crystal & symmetry & case & functional & remark & result & experimental value \\
\hline
tetragonal Al₄Si & No. 87 & - & LDA & - & cell volume per atom 15.4 A^3/atom & - \\
orthorhombic InNbO₄ & No. 30 & - & PBEsol & - & cell volume per atom 12.1 A^3/atom & InNbO4 (P2/c): volume 11.96 Å³/atom (diffraction) \\
Li5CuO4 & C2/m & -1.5% biaxial strain in the (100) plane, other dimensions held & HSE06 & without LO-TO splitting & highest-frequency Γ mode without LO–TO splitting 671 cm^-1 & - \\
CaBe2PAs & I4mm & - & r2SCAN & - & ΔH_f -0.73 eV/atom & - \\
Hg2ZnSeTe2 & Imm2 & at 1.5 GPa & PET-OMat-S (machine-learned potential) & without LO-TO splitting & highest-frequency Γ mode without LO–TO splitting 177 cm^-1 & - \\
orthorhombic TiPSe & No. 71 & - & PET-OMat-S (machine-learned potential) & - & lowest zone-center optical phonon frequency (negative if imaginary) 129.7 cm^-1 & - \\
tetragonal Ca₂AgCd & No. 123 & on the lattice of Ca2AgIn & r2SCAN & - & phonon-limited basal-plane resistivity at 300 K 12.04 μΩ·cm; c-axis resistivity due to electron-phonon scattering at 300 K 13.29 μΩ·cm; λ_e-ph 0.378; conduction-electron mean free path at 300 K 8.592 nm & - \\
CaMg2P2 & P-3m1 & - & r2SCAN & - & calculated energy band gap 1.77 eV & - \\
tetragonal KNbO₃ & No. 99 & +1% uniaxial strain along [001] & HLE16 & - & calculated energy band gap 1.62 eV & - \\
orthorhombic H₅NCl₂ & No. 44 & - & r²SCAN+D3(BJ) & without LO-TO splitting & highest-frequency Γ mode without LO–TO splitting 3306 cm^-1 & - \\
tetragonal YCo₂Ge₂ & No. 139 & -3% biaxial strain in the (001) plane & PBEsol & without LO-TO splitting & highest-frequency Γ mode without LO–TO splitting 335 cm^-1 & - \\
tetragonal Mg₂Ge & No. 129 & - & PBEsol & - & cell volume per atom 20.2 A^3/atom & - \\
orthorhombic TiIrRhPt & No. 47 & +1.5% uniaxial strain along [100] & SCAN & - & DOS near E_F (about ±0.2 eV) 0.400 states/eV per atom; mean carrier speed at the Fermi energy 5.633 10⁵ m/s & - \\
rhombohedral RbK₂ScBr₆ & No. 146 & - & B1WC & - & cell volume per atom 37.3 A^3/atom & - \\
tetragonal MgHgTe₂ & No. 115 & +1% biaxial strain in the (001) plane & B3LYP+SOC & - & cell volume per atom 36.3 A^3/atom & - \\
monoclinic LaBiO₄ & No. 15 & - & r2SCAN & - & m_e* 0.42 m_0 & - \\
Pt4S7Te & R3m & - & HSE06 & - & C13 35.47 GPa; C33 114.3 GPa; C44 29.30 GPa; Hill-averaged Poisson ratio 0.281; isotropic aggregate V_P 3.707 km s⁻¹; speed of sound (shear waves, polycrystal) 2.045 km s⁻¹ & - \\
monoclinic NiPdAg₂O₄ & No. 10 & -1% biaxial strain in the (001) plane & HSE06 & - & calculated energy band gap 1.00 eV & - \\
monoclinic Cu₂Al₂SeSTe₂ & No. 5 & -1.5% uniaxial strain along [010] & PBEsol & doubtful & low-frequency dielectric constant 11.1 & - \\
rhombohedral WCl₃ & No. 167 & - & mTASK & doubtful: a missing or small moment may come from starting with too little spin, or none & DOS near E_F (about ±0.2 eV) 0.776 states/eV per atom & - \\
cubic Li₂CuAs & No. 216 & - & PET-OMat-S (machine-learned potential) & - & isotropic aggregate V_P 4.896 km s⁻¹; speed of sound (shear waves, polycrystal) 2.779 km s⁻¹; Debye temperature from elastic wave velocities 387.9 K & - \\
SrLaAuSTe2 & Cmcm & +1.6% biaxial strain in the (001) plane & r2SCAN & - & energy difference ΔE with respect to the unstrained lattice 4.005 meV/atom; mean in-plane stress (negative in compression) 1.324 GPa & - \\
wurtzite CdSe & P63mc & +0.75% uniaxial strain along [11-20] & bond-order (force field) & - & cell volume per atom 27.7 A^3/atom & unstrained CdSe (P63mc): volume 28.05 Å³/atom (diffraction) \\
Fe2Si & P-3m1 & +1.5% shear strain between [0001] and [11-20] & PBEsol & - & average nearest-neighbor distance 2.353 Å; minimum distance from Si to its nearest neighbors 2.336 Å; longest Si–X distance (X = first-shell neighbor) 2.413 Å & - \\